Q: What does SevenNet-l3i5 (machine-learned potential) give for CoTi2 in Fd-3m?
A: The atomic volume is 14.7 A^3/atom.

Q: What does PBEsol give for Ag5Se2Cl in C2/m (remark: doubtful: it relaxed to a cell whose proportions differ from the given one's by over 8%)?
A: The atomic volume is 20.1 A^3/atom.

Q: What does PBEsol give for NaNCO in R3m (+1.2% biaxial strain in the (0001) plane)?
A: The atomic volume is 14.4 A^3/atom.
Experiment gives unstrained NaNCO (R3m) a volume of 13.93 Å³/atom (diffraction).

Q: What does HSE06 give for CrZr8 in I4/mmm?
A: The atomic volume is 22.0 A^3/atom.

Task: estimate the r2SCAN+rVV10 result for W4Mn3 in R-3m (remark: doubtful).
Answer: atomic volume 14.5 A^3/atom

Q: What does MS0 give for Hf4CN in I4_1md?
A: The atomic volume is 15.6 A^3/atom.

Task: estimate the PET-MAD-S 1.6 (machine-learned potential) result for TiAg2N2 in P-3m1.
Answer: atomic volume 12.3 A^3/atom

Task: estimate the r2SCAN result for InTlS in C2/m.
Answer: atomic volume 28.4 A^3/atom